With HSE06@PBE, we obtain for tetragonal Al3PSb2 (I-4m2) a calculated VBM–CBM gap of 1.5 eV. With DFT-PBE, we obtain for cubic CdS (F-43m) (-2.25% biaxial strain in the (111) plane, other dimensions held) a calculated VBM–CBM gap of 1.1 eV. In the lab, unstrained CdS (sphalerite, F-43m) shows a band gap of 2.42 eV (298 K). Calculations on ScAlN2 (P4/nmm) with DFT-r2SCAN yield a calculated VBM–CBM gap of 0.6 eV. With DFT-PBEsol, we obtain for wurtzite AlN (P63mc) (+1% uniaxial strain along [11-20]) a calculated VBM–CBM gap of 4.0 eV. Experiment gives unstrained AlN (P63mc) a band gap of 6.28 eV. With DFT (LDA), we obtain for tetragonal AlB2P2As (I-4m2) (+1.5% uniaxial strain along [001]) a calculated VBM–CBM gap of 0.4 eV. Calculations on cubic MgRh2O4 (Fd-3m) (on the lattice of MgAl2O4) with DFT-PBE yield a calculated VBM–CBM gap of 1.4 eV. Calculations on AlBN2 (Pm) (+1.8% shear strain between [010] and [100]) with GW (G0W0@PBE) yield a calculated VBM–CBM gap of 3.0 eV. With DFT-HSE06, we obtain for ZnTe (+1.5% biaxial strain in the (001) plane) a calculated VBM–CBM gap of 2.1 eV. As measured, unstrained ZnTe (sphalerite, F-43m) has a band gap of 2.2 eV. Calculations on Cs2ICl (P4/mmm) with DFT-PBE yield a calculated VBM–CBM gap of 4.2 eV. With DFT-PBEsol, we obtain for orthorhombic BaPd (Cmcm) a calculated VBM–CBM gap of 0.0 eV. With AM05, we obtain for cubic Na2MoO4 (Fd-3m) a calculated VBM–CBM gap of 4.3 eV. In the lab, it shows an optical gap of 4.57 eV (absorption edge from [F(R)hv]^2 plot, UV-Vis diffuse reflectance). Calculations on hexagonal Ti (P6/mmm) with AM05 yield a calculated VBM–CBM gap of 0.0 eV. In the lab, Ti (hexagonal) shows a band gap of 0 eV (a metal, no gap). With PBE+rVV10L, we obtain for A15 Mo3Si a calculated VBM–CBM gap of 0.0 eV. Experimentally, it has a band gap of 0 eV (a metal, no gap). Calculations on hexagonal LaScO3 (P-6m2) (on the lattice of LaYO3) with GW (G0W0@PBE) yield a calculated VBM–CBM gap of 3.0 eV. Experimentally, unstrained LaScO3 (Pnma) has a band gap of 6.0 eV (onset of optical conductivity). With GW (G0W0@PBE), we obtain for rock salt SrTe (Fm-3m) (at 1 GPa) a calculated VBM–CBM gap of 2.7 eV. As measured, SrTe (Fm-3m) at ambient pressure has a smallest direct gap of 3.6 eV (optical spectroscopy). With AM05, we obtain for rock-salt HfC (Fm-3m) a calculated VBM–CBM gap of 0.0 eV. With DFT-HSE06, we obtain for rock salt MgSe (Fm-3m) a calculated VBM–CBM gap of 2.7 eV. Experimentally, MgSe (zincblende, F-43m) has a band gap of 4.0 eV. With GW (G0W0@PBE), we obtain for brucite MgH2O2 (P-3m1) (+1% uniaxial strain along [11-20]) a calculated VBM–CBM gap of 7.4 eV. Calculations on tetragonal Nb2W2C3 (I4/mmm) with optB88-vdW yield a calculated VBM–CBM gap of 0.0 eV. With HSE06@PBE, we obtain for Sr3NBi (Pm-3m) a calculated VBM–CBM gap of 1.1 eV. Measurements on Sr3NBi (Pm-3m) find a band gap of 0.89 eV (powder, diffuse reflectance). Calculations on hexagonal LiGaAs (P6_3/mmc) with WC yield a calculated VBM–CBM gap of 0.0 eV. With DFT-PBEsol, we obtain for tetragonal ordered Hf0.5Ti0.5O2 (I4_1/amd) (on the lattice of HfSiO4) a calculated VBM–CBM gap of 4.0 eV. As measured, Hf0.5Ti0.5O2 (orthorhombic, Pbcn) has an optical gap of 3.42 eV (film, as deposited, indirect allowed transition, XPS Hf:Ti 0.48:0.52, optical absorption). Calculations on zinc-blende CdTe (F-43m) with PBEsol0 yield a calculated VBM–CBM gap of 2.0 eV. In experiments on CdTe (F-43m), the band gap is 1.45 eV (298 K). Calculations on rhombohedral MgGeN2 (R3m) with DFT-PBEsol yield a calculated VBM–CBM gap of 0.2 eV. In the lab, MgGeN2 (Pna21) shows a band gap of 4.28 eV (film, optical transmittance).